Crystal, Symmetry, Case, Functional, Result, experimental value
Cd₄HgZnS₆, "Cm, monoclinic", pressurized to 1 GPa, HSE06@PBE, theoretical VBM–CBM gap 1.72 eV, -
MnNiSSe, "Pmc2₁, orthorhombic", -1% uniaxial strain parallel to [100], GGA-PBEsol, electronic density of states near the Fermi level (within about 0.2 eV) 0.431 states/eV per atom; near-EF spin polarization 76.85 %; largest on-site spin moment 3.334 μB, -
ScAl2B2N5, R3m, -, PET-OMat-S (machine-learned potential), V/N 9.5 A^3/atom, -
AuIn, "R3̄m, rhombohedral", -, GGA-PBEsol, electronic density of states near the Fermi level (within about 0.2 eV) 0.349 states/eV per atom; Fermi-surface average of vF 12.92 10⁵ m/s; ΔE relative to Cmmm -14.42 meV/atom, -
Cu₂InGaSe₄, "I4̄, tetragonal", ε_biax = -1.5% in the (100) plane, GGA-PBE, V/N 24.5 A^3/atom, -
Na₄IrO₄, "I4/m, tetragonal", -2.4% uniaxial strain parallel to [110], GGA-PBE, magnetic moment per atom 0.33 μB/atom, -
NbFe6Ge6, P6/mmm, -, vdW-DF-cx, electronic density of states near the Fermi level (within about 0.4 eV) 0.959 states/eV per atom; near-EF spin polarization -40.65 %; largest on-site spin moment 1.327 μB, "ordered moment 2.05 μB (for Fe, 2 K, powder neutron diffraction)"
Ba₂SbI, "P3m1, trigonal", -, PET-OMat-S (machine-learned potential), lowest optical phonon frequency at Γ (imaginary shown as negative) 40.39 1/cm, -
AlN, -, -, HSE06@PBE, theoretical VBM–CBM gap 5.72 eV, "band gap 6.2 eV (2H, 300 K)"
orthorhombic perovskite BaTiO₃, -, -, GLLB-SC, theoretical VBM–CBM gap 4.21 eV, "BaTiO3 (tetragonal, P4mm): band gap 3.2 eV (approximate)"
Hf₂ZrGeO₈, "Cm, monoclinic", lattice fixed to that of Hf₂TiGeO₈, PBEsol+U, conduction-band effective mass 0.99 m₀, -
FeBC, "P6̄m2, hexagonal", -, DFT-LDA, electronic density of states near the Fermi level (within about 0.2 eV) 0.413 states/eV per atom; Fermi-surface average of vF 3.543 10⁵ m/s; near-EF spin polarization -66.36 %; largest on-site spin moment 2.553 μB, -